formula, symmetry, system, functional, remark, result, experimental value
Ga2Sb2TeS3Se2, P1, -, rev-vdW-DF2, doubtful, reciprocal of the direction-averaged inverse hole effective mass 1.320 m_e, -
MgHgZn2Se4, P-4m2, "ε_biax = -4.5% in the (001) plane, all other strains zero", DFT (PBEsol), -, strain energy per atom 41.90 meV per atom; half-trace of the in-plane stress tensor (compression negative) -6.633 GPa, -
CuAlSnSe4, I-4, biaxially strained by -1% in the (001) plane, LAK, -, computed minimum direct band gap 1.141 eV, -
BaCu2GeS4, P3121, under an applied pressure of 2 GPa, DFT (r2SCAN), -, lattice parameter a 6.164 angstrom; c 15.32 angstrom; mass density 4.598 g/cm3; mean distance to the closest neighbouring atom 2.356 angstrom; minimum first-shell distance around Ba 3.124 angstrom; longest Ba bond length in the first coordination shell 3.955 angstrom, "BaCu2GeS4 (P3121) at ambient pressure: a = 6.209 Å (single crystal, 296 K, single-crystal X-ray diffraction); BaCu2GeS4 (trigonal) at ambient pressure: density = 4.32 g/cm³ (experimental density)"
BaSrMgB2S6, Cm, -2% biaxial strain in the (100) plane, DFT (r2SCAN), -, strain energy per atom 6.444 meV per atom; half-trace of the in-plane stress tensor (compression negative) -2.430 GPa, -
MgCu2Zn4, I4/mmm, -, DFT (PBEsol), -, resistivity ρ at 300 K 8.4 μΩ cm, -
Cs2KNaOAt2, Immm, -, HSE12s+SOC, -, CBM effective mass 0.31 m_e, -
In2Ga4AlSb7, Imm2, -, PET-OMAD-S+D3(BJ) (machine-learned potential), -, polycrystalline shear modulus in the Voigt-Reuss-Hill approximation 24.07 GPa; Hill Young's modulus EH 62.44 GPa; Hill-averaged Poisson ratio 0.297; Vickers hardness predicted by an empirical model 3.634 GPa; polycrystalline longitudinal elastic wave velocity vl 3.846 km/s; shear sound speed (polycrystalline) 2.066 km/s, -